B12 Ti5 V2 (Immm) by r2SCAN -> V/N 8.6 Å³ per atom
La3 P2 Pd3 Sb1 (P6_3mc) by r2SCAN -> V/N 22.7 Å³ per atom
Cr1 F6 Li1 Ni1 (R3) by r2SCAN -> V/N 11.0 Å³ per atom
vanadium phosphorus triselenide (C2/m) by r2SCAN -> V/N 23.7 Å³ per atom
Cs1 Mn1 Se3 Y1 (Cmcm) by r2SCAN -> V/N 31.1 Å³ per atom
NiCo3GeO8 (R3m) by r2SCAN+U -> V/N 9.8 Å³ per atom
RbPt2HgTl (I-4m2) by r2SCAN -> V/N 25.2 Å³ per atom
As1 Ga1 Os4 Ti2 (P4/mmm) by r2SCAN -> V/N 14.1 Å³ per atom
MgCd4TeSe4 (I-4m2) by r2SCAN -> V/N 29.5 Å³ per atom
Hg4 K1 (I4/mmm), spin polarization neglected by r2SCAN -> V/N 30.8 Å³ per atom
Ni3 O6 Zn1 (R3) by r2SCAN+U -> V/N 9.2 Å³ per atom
ε-silver vanadium oxide by r2SCAN -> V/N 12.3 Å³ per atom; vs experimental value: volume = 12.13 Å³/atom (diffraction)
manganese(II) oxide (Iba2) by r2SCAN+U -> V/N 13.9 Å³ per atom; vs experimental value: MnO (Fm-3m): volume = 10.98 Å³/atom (diffraction)
lithium zinc arsenide (P6_3mc) by r2SCAN+rVV10 -> V/N 16.4 Å³ per atom
sodium nickel oxide (P2/c) by r2SCAN -> V/N 9.8 Å³ per atom; vs experimental value: NaNiO2 (C2/m): volume = 9.98 Å³/atom (diffraction)
Au1 Li3 O3 (C2/m) by HSE06 -> V/N 10.5 Å³ per atom; vs experimental value: Au1 Li3 O3 (P42/mnm): volume = 10.60 Å³/atom (diffraction)
K2SrSn4 (Cmcm) by PBE -> V/N 45.9 Å³ per atom
CsLuS2 (R-3m) by PBE -> V/N 28.2 Å³ per atom
Cd3 Ga1 Sb3 (P2_12_12_1) by r2SCAN+rVV10 -> V/N 29.6 Å³ per atom
Cr1 F6 Sc1 (R32) by r2SCAN+U -> V/N 13.2 Å³ per atom
F12 K3 Mn2 Rb1 (P-4m2) by r2SCAN+U -> V/N 15.4 Å³ per atom
Br6 Cd1 Cs2 Pd1 (Fm-3m) by r2SCAN -> V/N 32.1 Å³ per atom
As2 Cu1 Fe1 Na2 (P-4m2) by r2SCAN -> V/N 18.8 Å³ per atom
lithium sodium carbonate (P1) by r2SCAN -> V/N 10.7 Å³ per atom; vs experimental value: volume = 10.78 Å³/atom (295 K, diffraction)
lithium trifluoroberyllate (C222_1) by PBE -> V/N 11.8 Å³ per atom
Br4 In1 La1 (Pmc2_1) by optB86b-vdW -> V/N 30.8 Å³ per atom
HgCdO2 (Cm) by r2SCAN -> V/N 15.7 Å³ per atom; vs experimental value: HgCdO2 (C2/m): volume = 15.04 Å³/atom (diffraction)
Ge3 Ra1 (P6_3/mmc) by r2SCAN -> V/N 27.7 Å³ per atom
Ag1 Cl6 Cs2 Cu1 (I4/mmm) by HSEsol -> V/N 26.8 Å³ per atom
La3 O12 Ti4 (Amm2) by PBE -> V/N 12.6 Å³ per atom
TiIBr2 (C2/m) by r2SCAN+U+rVV10 -> V/N 31.6 Å³ per atom
Hf1 Mn1 O3 (R-3) by r2SCAN+U -> V/N 12.2 Å³ per atom